Formula; Symmetry; Case; measured; Method; Result
ordered Zn₀.₈Hg₀.₂Te; Imm2, no. 44; -; -; DFT-LDA; lowest Γ-point phonon frequency excluding acoustic modes (imaginary reported as negative) 27.99 cm-1
molybdenum ditelluride; -; two-dimensional crystal; -; r²SCAN; lowest Γ-point phonon frequency excluding acoustic modes (imaginary reported as negative) 117.6 cm-1
PbMnO3; P63/mmc; -; -; DFT-LDA; lowest Γ-point phonon frequency excluding acoustic modes (imaginary reported as negative) -59.27 cm-1
NbWAl6; P4/mmm; at 4 GPa; -; PET-OMat-S (machine-learned potential); lowest Γ-point phonon frequency excluding acoustic modes (imaginary reported as negative) 121.4 cm-1
SrAs₂O₆; P3̄1m, no. 162; under 8 GPa; -; GGA-PBE; lowest Γ-point phonon frequency excluding acoustic modes (imaginary reported as negative) 146.0 cm-1
ordered VNiSn₀.₂₅Si₀.₇₅; P4̄3m, no. 215; -; -; PET-OMat-S (machine-learned potential); lowest Γ-point phonon frequency excluding acoustic modes (imaginary reported as negative) 129.9 cm-1
copper aluminum oxide; P6₃/mmc, no. 194; using the CuGaO₂ cell parameters; unstrained CuAlO2 (R-3m): electronic permittivity = 5.1 (single crystal, in the basal plane, fit to refractive-index dispersion from interference fringes); GGA-PBEsol; "lowest Γ-point phonon frequency excluding acoustic modes (imaginary reported as negative) 83.74 cm-1; mean high-frequency relative permittivity 5.435; zero-frequency electronic refractive index (directional average) 2.331; birefringence (n_e − n_o) -0.276"
YScAl₂O₆; P2₁/c, no. 14; -; -; GGA-PBE; lowest Γ-point phonon frequency excluding acoustic modes (imaginary reported as negative) -117.6 cm-1
4H-silicon carbide; -; strained +1.2% in shear between [112̄0] and [11̄00]; unstrained SiC (4H, P63mc): electronic permittivity = 6.78 (along c), refractive index = 2.6 (300 K, approximate, below the gap and above infrared absorption bands); GGA-PBEsol; "lowest Γ-point phonon frequency excluding acoustic modes (imaginary reported as negative) 187.6 cm-1; mean high-frequency relative permittivity 7.211; zero-frequency electronic refractive index (directional average) 2.685"
ordered W₀.₅Mo₀.₅SSe; -; two-dimensional crystal, ε = +3.2% along the shortest lattice translation, zero transverse strain; -; PET-MAD-S 1.6+D3(BJ) (machine-learned potential); lowest Γ-point phonon frequency excluding acoustic modes (imaginary reported as negative) 115.8 cm-1
Cd2SeTe; P3m1; +1.5% biaxial strain in the (0001) plane; -; GGA-PBEsol; lowest Γ-point phonon frequency excluding acoustic modes (imaginary reported as negative) 29.83 cm-1
ordered Ta₀.₅Nb₀.₅P; Imm2, no. 44; -; -; r²SCAN; lowest Γ-point phonon frequency excluding acoustic modes (imaginary reported as negative) 158.6 cm-1